Computed values

Compound, Symmetry, Case, Functional, Remark, Result, experimental value
Zr₂Ni₃Sn₂, R3m, "(11-20) surface plane, film thickness 10.9 Å", DFT (r2SCAN), -, electronic density of states near the Fermi level (within about 0.2 eV) 0.660 states/eV per atom, -
In2GaPBi2, F222, -, rev-vdW-DF2, -, electronic density of states near the Fermi level (within about 0.4 eV) 0.166 states/eV per atom, -
Ti₄CuGaN₂, P-6m2, "(11-20) surface plane, film thickness 7.4 Å", DFT (PBEsol), -, γ_surf 2.24 J/m², -
GdTe₂, P4/nmm, "(100) surface plane, film thickness 6.6 Å", DFT (r2SCAN), -, magnetic moment 2.36 μB per atom, -
LaRhGe, I41md, "(110) surface, 7.6 Å film", DFT (r2SCAN), -, calculated band gap 0.00 eV, -
PbNbF₆, Fm-3m, "tantalum substitutional on niobium (Ta_Nb), substituted fraction x = 1/4", DFT (r2SCAN), -, electronic density of states near the Fermi level (within about 0.4 eV) 1.016 states/eV per atom, -
YIrPtSi2, P4/nmm, -, DFT (PBEsol), -, mean atomic volume 16.5 Å3/atom, -
AgHg₂BSe₄, I-4, "(100) surface plane, film thickness 11.5 Å", DFT (PBEsol), -, γ_surf 0.44 J/m², -
U₃O₈, P-31m, -, TM, -, magnetic moment 0.18 μB per atom, -
CaY₂O₄, Fd-3m, -, HSE06+BSE, -, refractive index at 589 nm including excitonic effects 1.978, -
ScZr₂InN, P4/mmm, "neutral zirconium monovacancy (V_Zr), 30-atom host supercell, chemical potentials taken from the elemental phases", OFR2, doubtful: it includes the strain energy of another functional's geometry, defect formation energy 1.44 eV, -
InGa₂AsSb₂, Imm2, "(010) surface plane, film thickness 12.9 Å", HISS, -, CBM depth below vacuum 3.91 eV, -
IrGe, Pnma, -, hybrid DFT (HSE06), doubtful: it includes the strain energy of another functional's geometry, E_f -0.44 eV/atom, formation enthalpy -66.21 kJ/mol (direct synthesis calorimetry)
AgSn, I4/m, "(110) surface plane, film thickness 15.0 Å", DFT (PBEsol), -, calculated band gap 0.00 eV, -
SrCuSeF, P4/nmm, "(100) surface, 4.0 Å film", hybrid DFT (HSE06), -, γ_surf 0.52 J/m², -
ordered CdS₀.₅Se₀.₅, I-42d, "neutral antisite selenium on the sulfur sublattice (Se_S), 40-atom host supercell, chemical potentials taken from the elemental phases", DFT (LDA), -, defect formation energy 0.29 eV, -